PBEsol on HSE06 bands + spin-orbit coupling run on CdAlSbS (R3m) (remark: doubtful) finished: isotropic average of the electron mobility at T = 300 K = 624.5 cm²/(V s), in-plane (basal) electron mobility at 300 K = 556.8 cm²/(V s), μ_e,∥c (300 K) = 760.0 cm²/(V s), μ_p at 300 K (isotropic average) = 233.1 cm²/(V s), mobility of holes parallel to the basal plane at T = 300 K = 327.6 cm²/(V s), hole drift mobility μ_p (∥ c, T = 300 K) = 44.15 cm²/(V s)
hybrid DFT (HSE06) run on CsCuC2 (P4/mmm) finished: formation energy from the elements = 0.23 eV per atom
rVV10 run on N2S3O2 (C2/c), at 4 GPa finished: softest optical mode frequency at q = 0 (negative if unstable) = 51.35 cm⁻¹
DFT (r2SCAN) run on HgZn4SSe4 (R3m), (10-10) in-plane biaxial strain of -1% finished: theoretical E_gap = 0.71 eV
DFT (r2SCAN) run on Rb2VCl3F (Immm), +0.8% [001] uniaxial strain (remark: not the ground state) finished: maximum site-projected spin moment = 2.408 μB, energy difference ΔE with respect to the unstrained lattice = 0.235 meV/atom, uniaxial stress σ (positive in tension) = 0.373 GPa
rigid-ion Morse (force field) run on magnesium orthogermanate (Mg2GeO4) (P-3m1) (remark: without LO-TO splitting) finished: maximum zone-center phonon frequency (no LO-TO splitting) = 883 cm⁻¹ [experiment: Mg2GeO4 (Fd-3m): highest zone-centre phonon = 777 cm⁻¹ (powder, Raman)]
hybrid DFT (HSE06) run on Hg2Zn2SSe3 (R3m) finished: theoretical E_g (direct) = 0.595 eV
DFT (PBEsol) run on SrMn2Sb2 (P-3m1), +2% biaxial (0001) strain at constant perpendicular cell length (remark: not the ground state) finished: theoretical E_gap = 0.00 eV